DFT results

Within r2SCAN+rVV10, rammelsbergite (NiAs2) [Pnnm, orthorhombic] is found to have a density of states within about 0.2 eV of the Fermi level of 0.375 states/eV per atom. Within rev-vdW-DF2, C6NH6Br3 [P21/m] (-3% biaxial strain in the (001) plane) (remark: doubtful) is found to have an electron effective mass of 2.90 m_e. When unstrained PtS (P42/mmc) is measured, the volume is 18.36 Å³/atom (diffraction). PtS [P4_2/m, tetragonal] (biaxial ε_∥ = -1%, (100) plane) was studied in DFT-HSE06, where its volume equals 17 Å³/atom. Within BEEF-vdW, Ag3Pt2Y3 [P-62m, hexagonal] is found to have a formation energy of -0.7 eV/atom. PtNiW2 [I4/mmm, tetragonal] was studied in DFT-PBEsol, where its volume equals 14 Å³/atom. Within OFR2, MoWPt4Si6 [Pm] (-1% biaxial strain in the (001) plane) is found to have a density of states within about 0.4 eV of the Fermi level of 0.215 states/eV per atom. Within PET-MAD-S 1.6 (machine-learned potential), InCd2AuSe4 [Cm, monoclinic] is found to have a formation energy of -0.6 eV/atom. Within LAK, Sn2MgO3 [Pmn21] (-1% biaxial strain in the (001) plane) is found to have a hole mass (harmonic mean over directions) of 0.507 m_e and a median energy of the optical transitions of 4.262 eV. Within DFT-r2SCAN, Mg4Sn3GeAs8 [P1] is found to have a density of 4.342 g/cm³, a mean distance to the nearest neighbour of 2.552 Å, a lattice constant a of 6.929 Å, a lattice constant b of 7.279 Å, a lattice constant c of 8.534 Å and a mean distance from the As site to its 4 nearest neighbours of 2.597 Å. Co2Fe5 [C2/m, monoclinic] (uniaxial [010] strain of +3%) was studied in MACE-MPA-0 (machine-learned potential), where its volume equals 12 Å³/atom. In the lab, GeTe (R3m) shows a refractive index of 6 (polycrystal, 298 K, zero-frequency limit, electronic part only). cubic GeTe was studied in DFT (LDA), where its onset of strong absorption (10 per μm) equals 0.501 eV, its reflectance at 589 nm equals 80.89 %, its refractive index at 589 nm equals 2.785, its extinction coefficient at 589 nm equals 6.631, its refractive index at 193 nm equals 1.734 and its extinction coefficient at 193 nm equals 2.317. NbZr3CN3 [P4/mmm, tetragonal] was studied in MACE-MPA-0 (machine-learned potential) (remark: without LO-TO splitting), where its highest zone-center phonon equals 443 cm-1. In6P3AsSb2 [P3m1, trigonal] was studied in PET-MAD-S 1.6 (machine-learned potential), where its volume equals 29 Å³/atom. Within DFT-r2SCAN, Bi2TeO6 [Cmce, orthorhombic] (biaxial ε_∥ = -2%, (100) plane) is found to have a mean in-plane stress, positive in tension of -5.095 GPa. Within DFT-PBEsol, RhCoFe6 [P-4m2, tetragonal] (remark: doubtful) is found to have a magnetic moment of 2.2 μB/atom. BiTiPb2Se6 [R-3, rhombohedral] was studied in DFT-HSE06 (remark: doubtful: it includes the strain energy of another functional's geometry), where its formation energy equals -0.5 eV/atom. GaCrCo2O6 [R3, rhombohedral] (biaxial ε_∥ = +1.6%, (0001) plane) was studied in DFT-HSE06, where its computed band gap equals 2.8 eV. C14H12N2S4 [P-1, triclinic] (under an applied pressure of 8 GPa) was studied in SCAN+rVV10 (remark: doubtful: the cell isn't fully relaxed), where its volume equals 9 Å³/atom. ZnCdTe2 [P4/mmm, tetragonal] was studied in N12, where its elastic constant C13 equals 33.52 GPa, its elastic constant C33 equals 86.81 GPa, its elastic constant C44 equals 14.95 GPa, its Poisson's ratio (Hill average) equals 0.333, its longitudinal speed of sound in a polycrystal equals 3.308 km/s and its transverse speed of sound in a polycrystal equals 1.655 km/s. TlOsBr6 [R-3m, rhombohedral] (uniaxial [11-20] strain of +1.5%) was studied in MS2, where its computed band gap equals 0.7 eV. Within DFT-r2SCAN, Ga2Zn3CdAg2S8 [P1, triclinic] is found to have a computed band gap of 2.0 eV. Within rev-vdW-DF2, AgCN [R3m, rhombohedral] (biaxial ε_∥ = +1%, (11-20) plane) is found to have a hole mass (harmonic mean over directions) of 1.524 m_e, an energy relative to the unstrained cell of 2.208 meV/atom and a mean in-plane stress, positive in tension of 1.950 GPa. Within PET-OMat-S (machine-learned potential), W2Ti2C3 [R-3m, rhombohedral] (remark: doubtful: the cell is unstable against strain in DFT) is found to have a shear modulus (Hill average) of 64.41 GPa, a Young's modulus (Hill average) of 172.6 GPa, an elastic constant C11 of 425.5 GPa, an elastic constant C12 of 143.0 GPa, an elastic constant C13 of 135.0 GPa and an elastic constant C33 of 158.8 GPa. In the lab, RuCaO3 (Pnma) shows a volume of 11.29 Å³/atom (diffraction). cubic RuCaO3 [Pm-3m, cubic] was studied in DFT-PBEsol (remark: doubtful), where its volume equals 12 Å³/atom.